{"compound": "Np", "space_group": "P4/nmm, #129", "method": "HSE", "density of states within about 0.2 eV of the Fermi level [states/eV per atom]": 1.001}
{"compound": "Mn₂Fe₃Pt₂Ni₃", "space_group": "P4/mmm, #123", "method": "N12", "remark": "not the ground state", "density of states within about 0.2 eV of the Fermi level [states/eV per atom]": 0.956, "spin polarisation near the Fermi level [%]": -39.68, "largest spin moment on one atom [μB]": 3.259}
{"compound": "HfAu₂", "space_group": "I4/mmm, #139", "method": "r²SCAN", "density of states within about 0.2 eV of the Fermi level [states/eV per atom]": 0.487, "mean Fermi velocity [10⁵ m/s]": 3.298}
{"compound": "Mg₂Y₆N", "space_group": "Fm3̄m, #225", "system": "-2.4% biaxial strain in the (001) plane, other dimensions held", "method": "HSE", "density of states within about 0.2 eV of the Fermi level [states/eV per atom]": 0.527, "energy relative to the unstrained cell [meV/atom]": 12.76, "mean in-plane stress, positive in tension [GPa]": -3.360}
{"compound": "LuNi₂", "space_group": "Fd3̄m, #227", "system": "on the lattice of ScNi2", "method": "optPBE-vdW", "density of states within about 0.2 eV of the Fermi level [states/eV per atom]": 0.567, "largest spin moment on one atom [μB]": 0.000}
{"compound": "Ag₃LaZr₂", "space_group": "P4/mmm, #123", "method": "GGA-PBEsol", "density of states within about 0.2 eV of the Fermi level [states/eV per atom]": 1.154}
{"compound": "DyCu₂Si₂", "space_group": "I4/mmm, #139", "system": "+2% uniaxial strain along [001], other dimensions held", "method": "MS-B86bl", "remark": "doubtful: the cells may be in different spin or electronic states, so their differences needn't come from the stated change", "density of states within about 0.2 eV of the Fermi level [states/eV per atom]": 1.003, "spin polarisation near the Fermi level [%]": -75.36, "largest spin moment on one atom [μB]": 4.646, "experimental value": "unstrained DyCu2Si2 (I4/mmm): ordered moment = 8.2 μB (for Dy, neutron powder diffraction)"}
{"compound": "Sc₄ZrFe₅", "space_group": "P4/mmm, #123", "system": "at 6 GPa", "method": "HSE", "remark": "doubtful", "density of states within about 0.2 eV of the Fermi level [states/eV per atom]": 0.616, "spin polarisation near the Fermi level [%]": -27.86, "largest spin moment on one atom [μB]": 2.907}